First-principles data

crystal & space group & case & functional & remark & result & measured \\
\hline
As$_2$BaIn$_2$ & P2/m & substitutional C on the As site (site 2 of 4), 1-in-16 replacement & r2SCAN & - & lattice constant a 10.26 Å; lattice constant b 4.309 Å; lattice constant c 13.37 Å; mean distance from the doped site to its 3 nearest neighbours 2.324 Å; change in volume per atom -2.180 % & - \\
bridgmanite (MgO$_3$Si) & Pnma & substitutional Co on the Mg site, 1-in-8 replacement & HSE06 & - & lattice constant a 4.917 Å; lattice constant b 6.892 Å; lattice constant c 4.784 Å; mean distance from the doped site to its 8 nearest neighbours 2.237 Å; change in volume per atom 0.292 % & - \\
Al$_{12}$W & Im$\bar{3}$ & substitutional Zn on the Al site, 1-in-24 replacement & r2SCAN & - & lattice constant a 7.533 Å; mean distance from the doped site to its 11 nearest neighbours 2.804 Å; change in volume per atom -0.217 % & - \\
AlCu$_4$Ti$_3$ & Pmm2 & substitutional Ge on the Al site, 1-in-4 replacement & r2SCAN & - & lattice constant a 3.031 Å; lattice constant b 6.133 Å; lattice constant c 5.938 Å; mean distance from the doped site to its 14 nearest neighbours 2.815 Å; change in volume per atom -0.159 % & - \\
CCrNNb & R3m & substitutional Mo on the Nb site, 1-in-7 replacement & r2SCAN & doubtful & lattice constant a 3.081 Å; lattice constant c 14.61 Å; mean distance from the doped site to its 6 nearest neighbours 2.184 Å; change in volume per atom -0.624 % & - \\
AlCr$_3$ & Pm$\bar{3}$n & substitutional In on the Al site, 25% In-doped & r2SCAN & - & lattice constant a 4.615 Å; mean distance from the doped site to its 12 nearest neighbours 2.646 Å; change in volume per atom 3.495 % & - \\
MnFe4Pt4Ni & P4mm & Ru substituting for Fe (site 2 of 4), 12.5% Ru & r2SCAN & not the ground state & lattice constant a 2.723 Å; lattice constant c 18.41 Å; mean distance from the doped site to its 12 nearest neighbours 2.726 Å; change in volume per atom 0.397 % & - \\
Hf$_3$S$_4$SeTe & Cm & substitutional Sb on the Se site, 1-in-4 replacement & r²SCAN+D3(BJ) & - & lattice constant a 19.25 Å; lattice constant b 3.680 Å; lattice constant c 6.283 Å; mean distance from the doped site to its 3 nearest neighbours 2.894 Å; change in volume per atom 0.451 % & - \\
N$_7$Nb$_4$Ta$_2$V & P$\bar{6}$m2 & - & r2SCAN & - & lattice constant a 2.924 Å; lattice constant c 19.91 Å & - \\
Cu$_2$MgY$_2$ & P4/mbm & - & r2SCAN & - & lattice constant a 7.669 Å; lattice constant c 3.664 Å; density 5.073 g/cm³; mean distance to the nearest neighbour 2.822 Å; shortest distance between two atoms 2.622 Å & a = 7.627, c = 3.741 Å (X-ray diffraction) \\
H6AlO4I & C2/c & Ga substituting for Al, 1 in 4 & r2SCAN & - & lattice constant a 9.602 Å; lattice constant c 5.245 Å; mean distance from the doped site to its 6 nearest neighbours 1.968 Å; change in volume per atom 1.321 % & - \\
HfTa2NbC4 & Pmm2 & - & r2SCAN & - & lattice constant a 3.183 Å; lattice constant b 4.510 Å; lattice constant c 6.379 Å & - \\